First-principles data

Crystal, Symmetry, Case, experimental value, Method, Result
IrNi2PdSi4, Pm, -, -, DFT-PBE, density of states within about 0.2 eV of the Fermi energy 0.278 states/eV per atom
WSbI, P-6m2, -, -, DFT (LDA), density of states within about 0.2 eV of the Fermi energy 0.933 states/eV per atom
Ag5F3I2, Immm, -, -, DFT (LDA), mean atomic volume 18 Å³/atom
C2SiTi, P3m1, -, -, PET-OMAD-S (machine-learned potential), min. optical phonon freq. at Γ (imag. as negative) 55.83 cm⁻¹
Co2PtSi6, P-3m1, -, -, PET-OMat-S (machine-learned potential), GH 50.38 GPa; aggregate Young's modulus Y (VRH) 135.6 GPa; elastic tensor component C11 214.2 GPa; elastic tensor component C12 97.62 GPa; elastic tensor component C13 121.4 GPa; elastic tensor component C33 205.8 GPa
HfSi7C8, R3m, -, -, DFT-r2SCAN, electron band mass 0.51 m_e
fluorite zirconium(IV) oxide, -, -, "ZrO2 (monoclinic, P21/c): smallest direct gap = 5.3 eV (electron energy loss spectroscopy)", DFT-PBEsol, calculated smallest valence-to-conduction band gap at the same k-point 3.752 eV
GaSc6InN8, C2/m, -, -, SevenNet-0 (machine-learned potential), E_f -1.5 eV atom⁻¹
CHfNTi, P4/mmm, -2% biaxial strain in the (001) plane, -, DFT-PBEsol, min. optical phonon freq. at Γ (imag. as negative) 229.8 cm⁻¹
InAlO3, P63/mmc, -1% uniaxial strain along [0001], -, DFT-PBEsol, avg. transverse strain εT 0.317 %
F2HfO2Sr, R3m, -, -, SevenNet-l3i5 (machine-learned potential), mean atomic volume 14 Å³/atom
ZrTiCo2P2, P-4m2, -, -, BLYP, E_f -0.9 eV atom⁻¹